First-principles data

r²SCAN predicts that Ni21Ga7B (space group R-3, No. 148) has a volume of 11.0 Å³ per atom.
r²SCAN predicts that the Hf2RuPdAs2 (102) surface (space group I-42d, No. 122) has an E_surf of 1.76 J/m^2.
r²SCAN predicts that a neutral O vacancy in Ba2YNbO6 (space group Fm-3m) has a total magnetic moment difference (cell with one vacancy minus perfect cell) of 0.00 Bohr magnetons.
r²SCAN gives the Be2SiS2Br4 (130) surface (space group Ibam, No. 72) an E_surf of 0.03 J/m^2.
r²SCAN predicts that LaOBr (space group I4/mmm) has a ΔE_f of -3.27 eV per atom.
HSE predicts that CuHgAlSe3 (space group C222_1, No. 20) has a calculated smallest valence-to-conduction band separation at the same k-point of 1.23 eV.
r²SCAN predicts that the La9B3C6I5 (001) surface (space group Pmmn, No. 59) has an adsorption energy of the undissociated CH4 molecule with the r²SCAN meta-GGA of -0.18 eV.
DD-r2SCANH predicts that Si3O3N2 (space group Cmc21) has a difference between the lowest direct and fundamental band gaps (E_dir − E_g) in DD-r2SCANH of 0.06 eV.
r²SCAN gives the (0001) surface of TlSnSbO6 (space group P312) an E_surf of 0.89 J/m^2.
r2SCAN+rVV10 predicts that (COS)(CO2)5 (space group Pc, No. 7) has a ΔE_f of -1.23 eV per atom.
r2SCAN+rVV10 predicts that InV3O6 (space group C2/m, No. 12) has a volume of 14.0 Å³ per atom.
r²SCAN predicts that Al2BiSb (space group I-42d) has a magnetization M of 0.00 Bohr magnetons per atom.
r²SCAN predicts that LaAuAl3 (space group I4mm, No. 107) has a volume of 20.8 Å³ per atom.
the study of doping limits (r2SCAN+rVV10, against HSE06's band edges) predicts that orthorhombic BiSbSe3 (space group Pnma) has a p-type doping limit above the VBM of 0.21 eV and an n-type pinning energy below the CBM of 0.07 eV.
an optimally tuned hybrid with spin-orbit coupling gives Zn3Be4O7 (space group P2_1, No. 4) a calculated band gap of 6.55 eV.
r²SCAN predicts that Sc6GeS5 (space group C2/m) has a magnetization M of 0.00 Bohr magnetons per atom.
r²SCAN predicts that ZrTaBe2Si2 (space group P-3m1, No. 164) has a ΔE_f of -0.54 eV per atom.
r²SCAN gives the Hf5Sn4 (10-12) surface (space group P6_3/mcm, No. 193) a workfunction of 3.87 eV.
G0W0 from r2SCAN gives NaBNH5 (space group Pbca) a calculated E_g^G₀W₀ of 7.54 eV.
HSE predicts that Li2SiTe3 (space group Cmc2_1, No. 36) has a calculated band gap of 2.03 eV.
r²SCAN predicts that CmBO3 (space group R-3c, No. 167) has a volume of 13.1 Å³ per atom.
r²SCAN predicts that HfZrN2 (space group P6_3/mmc, No. 194) has a ΔE_f of -1.91 eV per atom.
r²SCAN gives the (0001) surface of Co2GeSi3 (space group R-3m) an adsorption energy of the undissociated H2O molecule with the r²SCAN meta-GGA of -0.13 eV.
r2SCAN+U predicts that Li2Al2VO5 (space group P2/c) has a ΔE_f of -2.84 eV per atom.
r2SCAN+rVV10 gives CsLiZn12Al2 (space group Amm2, No. 38) a ΔE_f of -0.03 eV per atom.
r²SCAN gives PrSmAl2O6 (space group R32, No. 155) a crystal density of 6.93 g/cm³ and an energy relative to competing phases of 5 meV atom⁻¹.
r²SCAN gives Al8C3N4 (space group R3m, No. 160) a ΔE_f of -0.92 eV per atom.
r²SCAN gives the Sc3In(SH)4S4 (11-20) surface (space group P3m1, No. 156) an E_surf of 0.59 J/m^2.
a hybrid's calculation of manganese's light (HSE06 ΔSCF on r2SCAN+U's structure, scaled to measurement) gives SrMgB2O5 (space group C2/c) a Mn²⁺ emission energy of 1.81 eV.
r²SCAN gives Ti2NbO3 (space group P4/mmm, No. 123) a calculated band gap of 0.00 eV.
HSE predicts that Y7BeIr16O48 (space group P31m, No. 157) has a calculated band gap of 0.30 eV.
r2SCAN+rVV10 predicts that NaSr5Ni6Ir2Zn2Si2 (space group P-3m1, No. 164) has a weighted surface energy of the Wulff shape of 0.61 J/m^2, a percentage of total facet area from the dominant form in the equilibrium morphology of 64 %, an ECS flatness of 3.42, a degree of elongation of the equilibrium particle shape of 1, a sphericity (Wulff construction) of 0.71 and a nanoparticle formation energy (size 5 nm) of -0.154 eV per atom.